Computed values

[SOGGA] VNiSi (P63/mmc, #194): atomic volume = 11.6 Å^3/atom
[LDA] LaYInCd (F-43m): density of states within about 0.2 eV of the Fermi energy = 0.988 states/eV per atom, mean Fermi velocity ⟨v_F⟩ = 2.390 10⁵ m/s
[PBEsol] Sc2HfNbO (P4/mmm, #123) (remark: without LO-TO splitting): top zone-centre optical mode = 475 cm-1
[HSE06] In2Ga4NP4As (P1, #1), +1% biaxial strain in (100), no Poisson relaxation: theoretical direct gap E_g,dir = 0.944 eV, total energy per atom referenced to zero strain = 2.558 meV/atom, average in-plane normal stress (+ tensile, − compressive) = 1.950 GPa
[PBEsol] CdAl3N (Pm-3m, #221) (remark: doubtful): density of states within about 0.2 eV of the Fermi energy = 0.596 states/eV per atom
[PBEsol] In2Ga3P3Sb2 (R3m): lowest optical phonon frequency at Γ (imaginary shown as negative) = 26.54 cm-1
[HISS] V2Ni (Fmmm, #69): lowest optical phonon frequency at Γ (imaginary shown as negative) = 121.3 cm-1
[DSH] Mg4Nb2O9 (P63/m, #176): theoretical direct gap E_g,dir = 7.121 eV
[HSE06] beta-SrGeP2O8, ε_[010] = -1%, uniaxial: theoretical direct gap E_g,dir = 6.709 eV
[PBEsol] SnGe12Si3 (P3m1): atomic volume = 22.9 Å^3/atom
[HSE06] VPt2 (Cmcm, #63): atomic volume = 14.5 Å^3/atom [experiment: VPt2 (Immm): volume = 14.39 Å³/atom (diffraction)]
[r2SCAN] CuSi (Immm, #71), 10 GPa (remark: without LO-TO splitting): top zone-centre optical mode = 480 cm-1
[SCAN] TiMnRhSi (F-43m, #216): formation energy from the elements = -0.83 eV atom⁻¹
[HSE06] calcium carbide-III: atomic volume = 16.2 Å^3/atom [experiment: CaC2 (P-1): volume = 16.32 Å³/atom (diffraction)]
[SevenNet-l3i5 (machine-learned potential)] MgGa2Te3Se (P1, #1): atomic volume = 31.8 Å^3/atom
[r2SCAN] NiIn2 (Fm-3m, #225), -1% biaxial strain parallel to (001): atomic volume = 19.3 Å^3/atom